Simulation summary

| Compound | Symmetry | Case | Method | Remark | Volume [Å³/atom] | observed |
|---|---|---|---|---|---|---|
| indium nitride (InN) | F-43m, #216 | - | TPSS | - | 16.0 | InN (P63mc): volume = 15.39 Å³/atom (diffraction) |
| MoSSe | P-3m1, #164 | - | GFN1-xTB (tight binding) | doubtful: it relaxed to a cell whose proportions differ from the given one's by over 8% | 19.1 | - |
| Li2MnV3O8 | R3m, #160 | - | PET-OMat-S (machine-learned potential) | - | 10.8 | - |
| Pb2SnTiO6 | P4mm, #99 | - | DFT (PBEsol) | - | 13.0 | - |
| t-selenium | - | -1% biaxial strain in the (0001) plane | r2SCAN+D3(BJ) | - | 26.2 | unstrained Se (P3221): volume = 27.10 Å³/atom (diffraction) |
| Ga6AlN7 | C2/m, #12 | +0.5% biaxial strain in the (100) plane | DFT (PBE) | - | 9.6 | - |
| LaRu3Si2 | P6/mmm, #191 | - | DFT-LDA | - | 16.0 | LaRu3Si2 (P63/m): volume = 16.55 Å³/atom (diffraction) |
| InBN2 | P3m1 | - | PET-OMAD-S (machine-learned potential) | - | 10.5 | - |
| Gd4Ni13B4 | Cmmm, #65 | - | PBE+U | - | 13.6 | - |
| MgZnO2 | Pmmn, #59 | +1.2% uniaxial strain along [001] | PET-OMAD-S (machine-learned potential) | - | 9.6 | - |
| wurtzite aluminum arsenide | - | - | PET-OMAD-S (machine-learned potential) | - | 22.9 | AlAs (F-43m): volume = 22.67 Å³/atom (diffraction) |
| NaLiS2 | P3m1, #156 | - | PBE+D3(BJ)-ATM | - | 18.6 | - |
| Mo4HgPb | C2/m | at 12 GPa | SevenNet-l3i5 (machine-learned potential) | - | 16.9 | - |
| Cu2IrGa | Fm-3m, #225 | at 10 GPa | DFT-LDA | - | 12.0 | - |
| LaYIn2O6 | P3m1, #156 | - | LAK | - | 14.0 | - |
| Ca2TiNbO6 | P4/mmm | - | DFT (PBEsol) | - | 12.0 | - |